Calculated properties

According to HSE12, Sr5CaO6 (space group C2/m) has a calculated E_gap of 5.28 eV.
According to r2SCAN+D3(BJ), Br2Se2Zr (space group #2) has a calculated E_gap of 1.49 eV.
According to GW (G0W0@PBEsol), the lithium oxide (001) surface (space group #136) (9.2 Å film) has a calculated E_gap of 5.39 eV. Experimentally, bulk Li2O (Fm-3m) has a band gap of 8.0 eV.
At the r2SCAN+SOC level, Au5La4Y (space group #123) shows a calculated E_gap of 0.00 eV.
According to hybrid DFT (HSE06), the (11-20) surface of Hf4C3 (space group R-3m) (6.5 Å film) has a calculated E_gap of 0.00 eV.
According to sX-LDA, the NaPRb2 (10-10) surface (space group #194) (9.1 Å film) (remark: doubtful: the gap is so narrow that the bands may be crossed or inverted) has a calculated E_gap of 0.06 eV.
At the DFT-PBEsol level, the (010) surface of CdZn2Se3 (space group Cc) (18.4 Å film) shows a calculated E_gap of 1.28 eV.
According to DFT (LDA), the BCuO2 (110) surface (space group #122) (15.2 Å film) has a calculated E_gap of 0.95 eV.
At the hybrid DFT (HSE06) level, Hf2InRu4Sc (space group #10) shows a calculated E_gap of 0.00 eV.
According to DFT (LDA), W2RuIr (space group C2/m) has a calculated E_gap of 0.00 eV.
At the rMS-RPBEl level, the Co2CuRu (100) surface (space group #119) (3.5 Å film) shows a calculated E_gap of 0.00 eV.
At the r2SCAN+D3(BJ) level, the AuO (110) surface (space group #14) (10.9 Å film) shows a calculated E_gap of 0.00 eV.
At the DFT-PBEsol level, Sc2HfZrRh12 (space group I4/mmm) shows a calculated E_gap of 0.00 eV.
According to HISS+SOC, PbSe2 (space group I4/mcm) has a calculated E_gap of 0.17 eV.
According to hybrid DFT (HSE06), the TaW3 (010) surface (space group #71) (6.7 Å film) has a calculated E_gap of 0.00 eV.
At the hybrid DFT (HSE06) level, Al4Rh3 (space group #166) shows a calculated E_gap of 0.00 eV.
According to hybrid DFT (HSE06), Se2Sn6Te3 (space group #12) has a calculated E_gap of 0.00 eV.
According to hybrid DFT (HSE06), AlGa4In (space group #12) has a calculated E_gap of 0.00 eV.
At the HSE12s level, the potassium ditungstate (010) surface (space group #14) (20.6 Å film) shows a calculated E_gap of 3.84 eV.
At the DFT-PBEsol level, the (100) surface of ZrTiPd (space group P4/nmm) (7.9 Å film) shows a calculated E_gap of 0.00 eV.
According to hybrid DFT (HSE06), a 2D form of germanium diiodide (space group #164) (2 layers) has a calculated E_gap of 2.74 eV.
According to rev-vdW-DF2, Pd4S (space group P-421c) has a calculated E_gap of 0.00 eV.
At the hybrid DFT (HSE06) level, manganese (space group #223) shows a calculated E_gap of 0.00 eV. When Mn (P4132) is measured, the band gap is 0 eV (a metal, no gap).
At the DD-RSH-CAM level, Fe5Ge3RuTi3 (space group #44) shows a calculated E_gap of 1.63 eV.